Simulation summary

According to HSE06@PBE, Mg1 O2 Sn1 in P21/m has a calculated band gap of 2.67 eV.
At the MACE-MPA-0 (machine-learned potential) level, thallium bismuth disulfide (TlBiS2) in R-3m (under 1 GPa pressure) shows a volume of 27.4 Å³/atom. As measured, TlBiS2 (R-3m) at ambient pressure has a volume of 26.59 Å³/atom (295 K, diffraction).
According to GFN1-xTB (tight binding), B7 Ga1 N8 in Imm2 has a volume of 10.5 Å³/atom.
At the SevenNet-l3i5 (machine-learned potential) level, Pt4 Y1 Zr1 in F-43m (under 10 GPa pressure) shows a volume of 17.6 Å³/atom.
According to TPSS, Al1 C3 V4 in P63/mmc (using the V4InC3 cell parameters) has a density of states within about 0.4 eV of the Fermi level of 0.457 states/eV per atom.
According to PBEsol, copper dialuminide (CuAl2) in I4/mmm has a density of 4.555 g/cm³, a mean distance to the nearest neighbour of 2.608 Å, a lattice constant a of 2.751 Å, a lattice constant c of 11.32 Å and a mean distance from the Cu site to its 14 nearest neighbours of 2.832 Å. Measurements on CuAl2 (I4/mmm) find a = 4.04, c = 5.8 Å (θ'). Measurements on CuAl2 (khatyrkite, I4/mcm) find a density of 4.42 g/cm³ (calculated from X-ray cell, natural crystal with minor Zn).
According to PET-OMat-S (machine-learned potential), La2O2Se in P-3m1 (-1% biaxial strain in the (0001) plane) has an energy relative to the unstrained cell of 2.178 meV/atom and a mean in-plane stress, positive in tension of -1.662 GPa.
At the PBE level, Cd4 Hg1 Se2 Te3 in Imm2 (biaxial ε_∥ = +1%, (100) plane) shows an energy relative to the unstrained cell of 1.308 meV/atom and a mean in-plane stress, positive in tension of 0.602 GPa.
According to PBEsol, stephanite (Ag5SbS4) ((010)-plane biaxial strain: +2%, cell clamped out of plane) has a mean distance to the nearest neighbour of 2.482 Å, a shortest distance from S to its first shell of neighbours of 2.458 Å and a longest distance from S to its first shell of neighbours of 3.007 Å.
At the PBEsol level, Ru3 Si2 Sm1 in P6/mmm shows a net moment of 0.80 μB/atom.
At the PBEsol level, a nanosheet of Bi1 Sb1 Se3 (+2.4% in-plane biaxial strain) shows a mean distance to the nearest neighbour of 2.846 Å, a height between the outermost atoms of 6.768 Å, a shortest distance from Bi to its first shell of neighbours of 2.870 Å and a longest distance from Bi to its first shell of neighbours of 3.046 Å.
According to PBEsol, Sr2RuTaO6 in P4/mmm (+2.25% uniaxial strain along [110], other dimensions held) has a net moment of 0.11 μB/atom.